Computed values

Compound  Symmetry  Method  Theoretical E_g [eV]  experiment
Ta6Ni8Os8Si7  Fm-3m  r²SCAN  0.00  -
monoclinic PdSBr  C2/m, monoclinic  optB86b-vdW  0.46  -
monoclinic Li4CoO3(O2)  C2/m, monoclinic  r²SCAN+U  0.59  -
tetragonal LuOF (lutetium oxyfluoride)  P4/nmm, tetragonal  HSE  6.29  -
tetragonal FeCoIr  I4mm, tetragonal  GGA-PBE  0.00  -
hexagonal KY5Ag4O10  P63/mmc, hexagonal  HSE  3.93  -
Th4Mn6Ge4C3  C2/m  r²SCAN  0.00  -
Ba5Pb11F32  Pm  PBE0  6.62  -
tetragonal YAsTe  P4/nmm, tetragonal  r²SCAN  0.00  -
orthorhombic KCuTiSe3  Cmcm, orthorhombic  HSE  0.28  -
monoclinic Na2CaCu3O6  C2/m, monoclinic  r²SCAN  0.00  -
monoclinic Li2Si2Se5  P21, monoclinic  HSE  3.18  -
triclinic Ag2CO3 (silver(I) carbonate)  P1, triclinic  HSE  1.94  Ag2CO3 (monoclinic, P21/m): band gap = 2.5 eV
orthorhombic Li2VN2  Ibam, orthorhombic  HSE  1.04  -
rhombohedral NaCd4P3  R-3m, rhombohedral  DD-RSH-CAM with spin-orbit coupling  0.61  NaCd4P3 (R-3m): band gap = 1.0 eV (nanostructure, diffuse reflectance)
NbSCl3  P2/c  r²SCAN+rVV10  1.13  -